First-principles data

Compound  Symmetry  Case  observed  Method  Remark  Result
Eu$_3$La$_4$Pd$_3$  P6$_3$mc  -  -  PBE+U  -  unit-cell parameter a 10.60 Å; cell length c 6.671 Å
In$_2$NSb  R3m  -0.75% [11-20] uniaxial strain  -  r2SCAN  -  unit-cell parameter a 3.952 Å; cell length c 21.46 Å; crystal density 6.305 g/cm^3; average nearest-neighbor distance ⟨d$_{NN}$⟩ 2.349 Å; minimum distance from Sb to its nearest neighbors 2.760 Å; maximum first-shell bond length around antimony 2.929 Å
ordered Cd$_{0.75}$Hg$_{0.25}$Se  Pm  -  -  HSE06+D3(BJ)  -  calculated bandgap energy 1.14 eV
Li$_8$SiO$_6$  P6$_3$cm  shear strain of +4.5% between the [11-20] and [1-100] directions  -  revTPSS  -  calculated smallest direct gap 4.605 eV
ordered CuIn$_{0.5}$Ga$_{0.5}$O$_2$  P-3m1  -  -  BLYP  -  bulk modulus B$_0$ 111 GPa
CuZnCr$_4$O$_8$  I-4m2  (100) biaxial strain, ε = +1.2%  -  PBEsol  -  net magnetic moment μ 0.01 Bohr magnetons per atom
In$_4$NPSb$_2$  R3m  -  -  PBEsol  -  unit-cell parameter a 4.195 Å; cell length c 42.42 Å; crystal density 5.760 g/cm^3; average nearest-neighbor distance ⟨d$_{NN}$⟩ 2.506 Å
Ca$_2$ZrVS$_6$  P-3m1  -  -  PBE  -  mean density of states in a window of roughly ±0.2 eV centred on E$_F$ 0.397 states/eV per atom; spin polarization near the Fermi level 54.94 %; largest local magnetic moment (spin contribution) 0.624 μ_B
PdAgSn$_8$  C222  -  -  LDA  -  mean density of states in a window of roughly ±0.2 eV centred on E$_F$ 0.455 states/eV per atom
Ga2AlAs3  P-4m2  -  -  PBEsol  -  unit-cell parameter a 4.026 Å; cell length c 17.04 Å; crystal density 4.705 g/cm^3; average nearest-neighbor distance ⟨d$_{NN}$⟩ 2.461 Å; minimum distance from Al to its nearest neighbors 2.459 Å; maximum first-shell bond length around aluminum 2.459 Å
NiPdSi  F-43m  -  -  PBE  -  mean density of states in a window of roughly ±0.2 eV centred on E$_F$ 0.655 states/eV per atom; mean carrier speed at the Fermi energy 4.751 10⁵ m/s
LiSe4Br  -  sheet  -  revPBE  doubtful  mean density of states in a window of roughly ±0.2 eV centred on E$_F$ 0.457 states/eV per atom
AlB$_3$N$_4$  Imm2  pressure: 4 GPa  -  PBE+D3(BJ)  -  unit-cell parameter a 2.625 Å; lattice parameter b 12.16 Å; cell length c 4.690 Å; crystal density 2.562 g/cm^3; average nearest-neighbor distance ⟨d$_{NN}$⟩ 1.493 Å; minimum distance from N to its nearest neighbors 1.361 Å
ZrSi4C5  R3m  -  -  PET-OMAD-S (machine-learned potential)  without LO-TO splitting  highest Γ-point phonon frequency 880 cm⁻¹
Ca$_2$ZnGe  Fmmm  -  -  PBE+D3  -  mean density of states in a window of roughly ±0.4 eV centred on E$_F$ 0.395 states/eV per atom
Ta2ScLaO8  Cm  -1.5% strain applied along the [001] axis  -  SevenNet-0 (machine-learned potential)  -  E$_{strained}$ − E$_{unstrained}$ 1.279 meV atom⁻¹; stress along the uniaxial loading direction (positive for tension) -1.978 GPa
CuInSn2P4  I-4  +3.6% shear strain between [100] and [001]  -  PBEsol  -  average nearest-neighbor distance ⟨d$_{NN}$⟩ 2.368 Å; minimum distance from Cu to its nearest neighbors 2.269 Å; maximum first-shell bond length around copper 2.281 Å
YAu2P2  I4/mmm  -  -  SevenNet-l3i5 (machine-learned potential)  -  E$_{form}$ -0.46 eV per atom
Ti$_3$V$_2$CN$_4$  R-3m  -2.4% [11-20] uniaxial strain  -  MACE-MPA-0 (machine-learned potential)  -  cell volume per atom 9.3 Å3/atom
CuTiO$_2$  R3m  -  -  LAK  -  mean density of states in a window of roughly ±0.2 eV centred on E$_F$ 0.492 states/eV per atom; mean carrier speed at the Fermi energy 3.023 10⁵ m/s
Sr$_3$Co$_2$Ga$_6$  Immm  -  -  PBE  -  cell volume per atom 22.3 Å3/atom
InAlTe$_3$  Cm  -  -  r²SCAN+D4  -  mean density of states in a window of roughly ±0.2 eV centred on E$_F$ 0.215 states/eV per atom
ordered Sc$_{0.5}$Ga$_{0.5}$N  R-3m  using the ScAlN$_2$ cell parameters  -  LDA  -  calculated smallest direct gap 2.739 eV
CaGa$_2$Se$_4$  I-4  -  -  GLLB-SC  -  m$_h$* (harmonic average over directions) 1.188 m_0
PbRu$_2$HfO$_6$  P4/mmm  -  -  PBEsol  without LO-TO splitting  highest Γ-point phonon frequency 721 cm⁻¹
Ba$_2$TeSeO$_6$  Pm  -  -  PBEsol  -  E$_{form}$ -2.01 eV per atom
t-HfO$_2$  -  -  HfO2 (P21/c): volume = 11.53 Å³/atom (diffraction)  SevenNet-0+D3(BJ) (machine-learned potential)  -  cell volume per atom 11.0 Å3/atom
NaLuO2  R-3m  -  -  PET-MAD-S 1.6 (machine-learned potential)  -  cell volume per atom 12.9 Å3/atom
NaC$_8$  Fddd  -  -  RPBE  -  calculated bandgap energy 0.00 eV
ordered Na$_3$OCl$_{0.5}$I$_{0.5}$  P4/mmm  -  -  PBE  -  cell volume per atom 20.0 Å3/atom
Sn4Ge3Si5  Cm  +3% biaxial strain in the (100) plane  -  MS2  -  E$_{strained}$ − E$_{unstrained}$ 17.68 meV atom⁻¹; direction-averaged in-plane stress σ$_{ip}$ (positive for tension) 3.459 GPa
ordered W$_{0.5}$Mo$_{0.5}$S$_2$  P-6m2  (0001) biaxial strain, ε = +1.5%  unstrained W0.5Mo0.5S2 (alloy, P63/mmc): smallest direct gap = 1.92 eV (80 K, reflectance)  GFN1-xTB (tight binding)  doubtful: it relaxed to a cell whose proportions differ from the given one's by over 8%  calculated smallest direct gap 0.961 eV